DFT results

formula & symmetry & system & experiment & functional & remark & highest optical phonon frequency at Γ [cm⁻¹] \\
\hline
InGaPAs & R3m & +0.75% biaxial strain parallel to (0001) & - & LDA & without LO-TO splitting & 320 \\
Mg$_2$STe & P3m1 & -2% biaxial strain parallel to (11$\bar{2}$0) & - & PBEsol & without LO-TO splitting & 353 \\
SnSiS$_4$ & P2/m & - & - & PET-OMAD-S+D3(BJ) (machine-learned potential) & without LO-TO splitting & 477 \\
Ca$_2$Hg$_3$Si & R$\bar{3}$m & - & - & SevenNet-0 (machine-learned potential) & without LO-TO splitting & 183 \\
wurtzite GaAs & P63mc & - & GaAs (P63mc): highest zone-centre phonon 267 cm⁻¹ (nanostructure, Raman scattering at room temperature) & r2SCAN+D3(BJ)-ATM & without LO-TO splitting & 270 \\
ScH$_2$ & Fm$\bar{3}$m & in the LuH$_2$ lattice & - & SevenNet-l3i5 (machine-learned potential) & without LO-TO splitting & 1124 \\
BaPbO$_3$ & Imma & uniaxial [100] strain of -0.5% & - & r²SCAN & without LO-TO splitting & 617 \\
HgZnSiS$_4$ & I$\bar{4}$ & - & - & PBE & without LO-TO splitting & 502 \\
InN & - & -2.25% biaxial strain parallel to (10$\bar{1}$0) & InN (F-43m): highest zone-centre phonon 457 cm⁻¹ (film, Raman scattering) & GFN1-xTB (tight binding) & without LO-TO splitting & 442 \\
B4Fe2NiPt & No. 6 & - & - & MACE-MPA-0 (machine-learned potential) & without LO-TO splitting & 639 \\
FeCoNi$_2$ & Pmma & - & - & EAM (force field) & without LO-TO splitting & 311 \\
BP & Fmm2 & - & BP (zinc blende, F-43m): highest zone-centre phonon 794 cm⁻¹ (300 K, Raman scattering) & rev-vdW-DF2 & without LO-TO splitting & 957 \\
Sc$_2$InGaO$_6$ & P$\bar{3}$m1 & -2% biaxial strain parallel to (0001) & - & PBEsol & without LO-TO splitting & 724 \\
V$_3$Nb$_2$C$_5$ & I4/mmm & - & - & PET-MAD-S 1.6 (machine-learned potential) & without LO-TO splitting & 666 \\
In$_2$GaAs$_3$ & P3m1 & - & - & PET-OMat-S (machine-learned potential) & without LO-TO splitting & 233 \\
GeSe2 & P-3m1 & - & - & vdW-DF-C09 & without LO-TO splitting & 276 \\